{"formula": "(10-11) Y3SnN2 surface", "sg": "No. 194", "xc": "DFT (r2SCAN)", "surface energy per unit area [J m-2]": 1.29}
{"formula": "BiCu6Se6", "sg": "Pnma", "xc": "DFT (r2SCAN)", "mass per unit volume [g/cc]": 6.81, "energy above the lowest-energy combination of other phases [meV atom⁻¹]": 28, "cohesive energy (E_coh) [eV atom⁻¹]": 3.35, "electronic DOS g(EF) [per eV per atom]": 0.29}
{"formula": "Pd5Au7", "sg": "No. 12", "case": "face: (3 1 0)", "xc": "RPBE", "remark": "on (310)", "potential of zero charge (RPBE) [V]": 0.42, "EDL capacitance calculated with the RPBE functional [μF/cm²]": 13.7}
{"formula": "Gd2Zn6Ge3", "sg": "No. 189", "xc": "DFT (r2SCAN)", "shear modulus [GPa]": 57, "E-modulus [GPa]": 141}
{"formula": "rhombohedral BiAlO3", "sg": "No. 161", "case": "V(O)^0 defect", "xc": "r2SCAN+rVV10", "total magnetic moment difference (cell with one vacancy minus perfect cell) [μB]": 0.00}
{"formula": "(110) HfNi4Au surface", "sg": "No. 216", "case": "no spin", "xc": "DFT-PBEsol", "work function Φ [eV]": 4.44}
{"formula": "Hf2Ni7", "sg": "No. 12", "case": "H(i) defect", "xc": "DFT (r2SCAN)", "H–host binding energy for a single guest atom [eV]": 0.27, "ΔV_rel(H_i) [Å³]": 1.8, "ΔM_tot of the cell on adding one H atom [μB]": 0.00}
{"formula": "(131) TiVIr2 surface", "sg": "No. 63", "xc": "DFT (r2SCAN)", "surface energy per unit area [J m-2]": 2.91}
{"formula": "NbSe2Cl2", "sg": "No. 2", "lab value": "volume 23.68 Å³/atom (diffraction)", "xc": "r2SCAN+rVV10", "V/N [Å3/atom]": 23.8}
{"formula": "monoclinic MoO2", "sg": "No. 14", "case": "no spin", "lab value": "MoO2 (P21/c): volume 10.96 Å³/atom (diffraction)", "xc": "r2SCAN0", "V/N [Å3/atom]": 10.7}
{"formula": "MgAl2GeN4", "sg": "Pmn21", "xc": "hybrid DFT (HSE06)", "calculated min. direct gap [eV]": 4.87, "calculated energy gap including spin-orbit interaction [eV]": 4.87, "mass per unit volume [g/cc]": 3.90, "energy above the lowest-energy combination of other phases [meV atom⁻¹]": 6}
{"formula": "BaSn2O3", "sg": "No. 15", "xc": "hybrid DFT (HSE06)", "calculated E_gap [eV]": 1.73}
{"formula": "Ca4Ta6O19", "sg": "I23", "xc": "DD-r2SCANH with spin-orbit coupling", "DD-r2SCANH minimum direct gap minus fundamental gap [eV]": 0.00}
{"formula": "Pb3As2", "sg": "No. 166", "xc": "r2SCAN+rVV10", "mass per unit volume [g/cc]": 8.94, "energy above the lowest-energy combination of other phases [meV atom⁻¹]": -20, "cohesive energy (E_coh) [eV atom⁻¹]": 3.19, "electronic DOS g(EF) [per eV per atom]": 0.17}
{"formula": "Bi16Ni7TiO48", "sg": "No. 12", "xc": "r2SCAN+U", "bulk modulus B0 [GPa]": 155}
{"formula": "rhombohedral Bi2Se3", "sg": "No. 166", "lab value": "band gap 0.27 eV (tetradymite, 298 K)", "xc": "hybrid DFT (HSE06)", "calculated E_gap [eV]": 0.88}